DFT results

According to DFT (LDA), W2SeTe3 (space group P-3m1) has a directional harmonic mean hole mass ⟨1/m_h*⟩⁻¹ of 0.673 m_e.
At the DFT-PBEsol level, a sheet of Bi2Sb2SeTe5 (+3% uniaxial strain along a shortest lattice vector, other dimensions held) shows a conduction band minimum below the vacuum level of 4.8 eV.
According to PW91, face-centered cubic metallic rhodium has a N(E) within ~0.2 eV of E_F of 1.375 states/eV per atom, a ⟨v_F⟩ of 5.845 10⁵ m/s, a Voigt–Reuss–Hill shear modulus of 149.1 GPa, a polycrystalline Young's modulus (Hill) of 374.6 GPa, an elastic stiffness constant C11 of 406.5 GPa and an elastic stiffness constant C12 of 180.5 GPa. As measured, it has a shear modulus of 149 GPa, a Young's modulus of 379 GPa (fcc), a C11 of 413 GPa (single crystal) and a C12 of 193.5 GPa (single crystal, 300 K).
According to PET-OMat-S (machine-learned potential), D023 HfAl3 (space group I4/mmm) has a volume of 17 Å³ per atom.
According to DFT-PBE, trigonal ordered W0.75Mo0.25Fe2 (space group P3m1) ((10-10) biaxial strain, ε = -1%) (remark: doubtful) has a magnetic moment of 0.4 μB/atom.
According to DFT-PBEsol, Sn5Ge (space group F222) has a distance from germanium to the furthest atom in its first coordination sphere of 3.114 Å.
According to DFT-PBEsol, Ga3Al2As3Sb2 (space group R3m) has a volume of 25 Å³ per atom.
According to MACE-MPA-0+D3(BJ) (machine-learned potential), monoclinic NbTaLa2O8 (space group P2) (remark: without LO-TO splitting) has a maximum zone-center phonon frequency (no LO-TO splitting) of 755 cm^-1.
At the revPBE level, fluorite-type cobalt disilicide (space group Fm-3m) ((001) biaxial strain, ε = +0.5%) shows a N(E) within ~0.2 eV of E_F of 0.355 states/eV per atom, a ⟨v_F⟩ of 7.309 10⁵ m/s, an E_strained − E_unstrained of 0.405 meV atom⁻¹ and an average in-plane stress (tensile positive) of 1.010 GPa.
At the DFT-PBE level, trigonal AlLu2N3 (space group P-3m1) (at a pressure of 3 GPa) shows a volume of 12 Å³ per atom.
At the WC level, full-Heusler Fe2VSi (constrained to the MnFe2Si lattice) shows a calculated band gap of 0.0 eV.
At the DFT-PBEsol level, rhombohedral TiBiO3 (space group R3m) shows a mass density of 8.198 g/cm^3, an average nearest-neighbor distance ⟨d_NN⟩ of 2.040 Å, an a of 5.570 Å, a c of 6.895 Å and a ⟨d_NN⟩ (Ti site, 6-fold coordination) of 1.981 Å.
According to PBE+D3(BJ), trigonal ordered HfSe1.4Te0.6 (space group P3m1) has a formation energy from the elements of -1.2 eV per atom.
At the CHGNet 0.3.0 (machine-learned potential) level, trigonal AlCuAg (space group P3m1) shows a volume of 15 Å³ per atom.
At the DFT-PBE level, cubic RuSi2 (space group Fm-3m) (constrained to the CoSi2 lattice) (remark: without LO-TO splitting) shows a maximum zone-center phonon frequency (no LO-TO splitting) of 380 cm^-1.
According to PBEsol+SOC, an ultrathin sheet of ordered Ga0.5Al0.5Te (+1.6% equibiaxial in-plane strain) (remark: doubtful) has an E_vac − E_VBM of 5.4 eV.